With PBEsol, we obtain for Ga$_{6}$AlP$_{3}$As$_{4}$ [R3m] a hole conductivity effective mass (directional harmonic mean) of 0.164 m_e.

Calculations on γ′-Ni$_{4}$N (+1% biaxial strain in the (110) plane, other dimensions held) with PBEsol yield a density of states N(E) averaged over approximately E$_{F}$ ± 0.2 eV of 1.557 states/eV per atom, a spin polarization near E$_{F}$ of -50.14 %, a maximum spin magnetic moment on a single atom of 0.677 μ_B, a strain energy of 2.511 meV per atom and a mean in-plane normal stress in the tension-positive convention of 4.931 GPa.

With PBE, we obtain for ordered Ti$_{0.5}$Zr$_{0.5}$O$_{2}$ [Cmmm] a calculated band-gap energy of 2.2 eV. In the lab, Ti0.5Zr0.5O2 (alloy, Pbcn) shows a band gap of 3.65 eV (diffuse reflectance at room temperature).

Calculations on orthorhombic Ta$_{3}$N$_{5}$ (-3.6% biaxial strain in the (001) plane) with HSE06@PBE yield a calculated band-gap energy of 2.2 eV.

Calculations on HfPtSi2 [Pmn21] (-1.2% biaxial strain in the (001) plane) with PET-OMAD-S (machine-learned potential) yield a V/N of 15 Å³ per atom.

With PET-OMAD-S (machine-learned potential), we obtain for LiSb$_{2}$ [Pa$\bar{3}$] a formation energy of 0.0 eV per atom.

With RPBE, we obtain for cubic BaCl$_{2}$ a hole conductivity effective mass (directional harmonic mean) of 1.354 m_e.

Calculations on Ti3O [P312] with PBE yield a density of states N(E) averaged over approximately E$_{F}$ ± 0.4 eV of 0.622 states/eV per atom.

With SevenNet-l3i5 (machine-learned potential), we obtain for SrH$_{2}$ [Fm$\bar{3}$m] a formation energy of -0.5 eV per atom. When SrH2 (Pnma) is measured, the formation enthalpy is -180.3 kJ/mol (298 K, standard enthalpy quoted from the National Bureau of Standards tables).

With PBEsol, we obtain for Lu$_{2}$PBi [R$\bar{3}$m] a cell length a of 4.010 angstrom, a unit-cell parameter c of 20.77 angstrom, a ρ of 10.16 g/cm³ and an average nearest-neighbor distance ⟨d$_{NN}$⟩ of 2.823 angstrom.

With PBE, we obtain for WC-type NbN [P$\bar{6}$m2] (at 3 GPa) a V/N of 11 Å³ per atom. In the lab, NbN (P-6m2) at ambient pressure shows a volume of 10.44 Å³/atom (diffraction).

With PBEsol, we obtain for ordered Y$_{3}$Sc$_{0.5}$Al$_{0.5}$N$_{4}$ [C2/m] (+1% biaxial strain in the (001) plane, other dimensions held) an average nearest-neighbor distance ⟨d$_{NN}$⟩ of 2.356 angstrom, a d$_{min}$(N–first shell) of 2.254 angstrom and a longest center-to-vertex distance in the N coordination polyhedron of 2.429 angstrom.

Calculations on rutile-type SiO$_{2}$ with PBE0@PBE yield a calculated band-gap energy of 8.3 eV. When it is measured, the optical gap is 8.75 eV (single crystal, 290 K, optical absorption threshold).

With CHGNet 0.3.0 (machine-learned potential), we obtain for AgInO$_{3}$ [R3m] an elastic tensor component C$_{11}$ of 139.9 GPa, an elastic tensor component C$_{12}$ of 160.9 GPa, an elastic tensor component C$_{13}$ of 105.1 GPa, an elastic tensor component C$_{33}$ of 183.4 GPa and an elastic tensor component C$_{44}$ of 38.42 GPa.

Calculations on CaTiO2Se [P3m1] with MACE-MPA-0 (machine-learned potential) yield a G$_{VRH}$ of 39.46 GPa, a polycrystalline Young's modulus (Hill) of 104.9 GPa, an elastic tensor component C$_{11}$ of 132.9 GPa, an elastic tensor component C$_{12}$ of 90.48 GPa, an elastic tensor component C$_{13}$ of 73.43 GPa and an elastic tensor component C$_{33}$ of 186.4 GPa.

Calculations on Cs$_{2}$PbSnBr$_{6}$ [P4/mmm] (+2.4% biaxial strain in the (110) plane, other dimensions held) with PBE yield an average nearest-neighbor distance ⟨d$_{NN}$⟩ of 3.254 angstrom, a d$_{min}$(Cs–first shell) of 4.215 angstrom and a longest center-to-vertex distance in the Cs coordination polyhedron of 4.331 angstrom.

Calculations on CoNi$_{2}$Cu [C2/m] (+2% biaxial strain in the (001) plane, other dimensions held) with PBEsol yield a density of states N(E) averaged over approximately E$_{F}$ ± 0.2 eV of 1.119 states/eV per atom, a mean magnitude of the group velocity on the Fermi surface of 2.524 10⁵ m/s, a spin polarization near E$_{F}$ of -68.41 %, a maximum spin magnetic moment on a single atom of 1.694 μ_B, a strain energy of 12.38 meV per atom and a mean in-plane normal stress in the tension-positive convention of 8.914 GPa.

With PET-OMAD-S (machine-learned potential), we obtain for W$_{2}$N [I4$_{1}$/amd] a V/N of 12 Å³ per atom.

With r2SCAN+rVV10, we obtain for Ba$_{3}$FeN$_{3}$ [P6$_{3}$/m] a magnetic moment of 0.0 μB/atom.

With PBE+D3(BJ), we obtain for NaOH [P2$_{1}$/m] a cell length a of 3.365 angstrom, a lattice parameter b of 3.449 angstrom, a ρ of 2.227 g/cm³, an average nearest-neighbor distance ⟨d$_{NN}$⟩ of 1.422 angstrom and a cell angle beta (conventional cell) of 102.6 °. Measurements on NaOH (Cmcm) find a density of 2.03 g/cm³.

With LDA, we obtain for Nb$_{2}$TiN$_{3}$ [P2/m] (on the lattice of Hf2TiN3) a calculated band-gap energy of 0.0 eV.

Calculations on ordered GeSe$_{0.5}$Te$_{0.5}$ [P2$_{1}$/m] (+3.6% shear strain between [010] and [100]) with GW (G0W0@PBE) yield a calculated direct band gap of 0.420 eV.

With r2SCAN, we obtain for AcN [P6$_{3}$mc] an elastic tensor component C$_{33}$ of 79.61 GPa, an elastic tensor component C$_{44}$ of 30.17 GPa, a ν$_{VRH}$ of 0.396, a longitudinal sound velocity v$_{l}$ (polycrystalline) of 3.602 km/s, a v$_{t}$ (polycrystal) of 1.496 km/s and a Debye temperature from elastic constants of 172.5 K.

Calculations on ordered MnGa$_{0.75}$Al$_{0.25}$ [Pmmm] (on the lattice of Ti4Ga3Al) with rev-vdW-DF2 yield a calculated band-gap energy of 0.0 eV.

With BLYP, we obtain for HfSnO4 [P-4m2] a hole conductivity effective mass (directional harmonic mean) of 1.775 m_e.

Calculations on ordered ZnS$_{0.5}$Se$_{0.5}$ [P3m1] (-2.25% uniaxial strain along [0001], other dimensions held) with PBEsol yield a lowest optical phonon frequency at Γ (imaginary shown as negative) of 51.87 cm⁻¹, a relative permittivity ε$_{r}$ (electronic contribution, averaged over directions) of 6.571 and a zero-frequency electronic refractive index (directional average) of 2.563.

With PBEsol, we obtain for ordered HfSi$_{0.5}$Ge$_{0.5}$ [Pmmm] a density of states N(E) averaged over approximately E$_{F}$ ± 0.2 eV of 0.448 states/eV per atom and a mean magnitude of the group velocity on the Fermi surface of 4.574 10⁵ m/s.

With PBE+D3, we obtain for Ag$_{2}$S [Pn$\bar{3}$m] a ν$_{VRH}$ of 0.492, a longitudinal sound velocity v$_{l}$ (polycrystalline) of 3.195 km/s, a v$_{t}$ (polycrystal) of 0.389 km/s and a Debye temperature from elastic constants of 44.53 K. Measurements on Ag2S (α, monoclinic, P21/c) find a Debye temperature of 70 K.

With PET-OMat-S+D3(BJ) (machine-learned potential), we obtain for ordered Zn$_{0.5}$Hg$_{0.5}$I$_{2}$ [P$\bar{4}$m2] a lowest optical phonon frequency at Γ (imaginary shown as negative) of 18.73 cm⁻¹.

Calculations on ordered Si$_{0.25}$Ge$_{0.75}$O$_{2}$ [Immm] with HSE06@PBE yield a calculated band-gap energy of 3.9 eV.

With r2SCAN, we obtain for Sr$_{2}$ScMnO$_{5}$F [Pmmm] (remark: not the ground state) a maximum spin magnetic moment on a single atom of 2.824 μ_B.

Calculations on ordered Cd$_{1.5}$Mg$_{0.5}$SnSe$_{3}$ [P4mm] with rVV10 yield a formation energy of -0.3 eV per atom.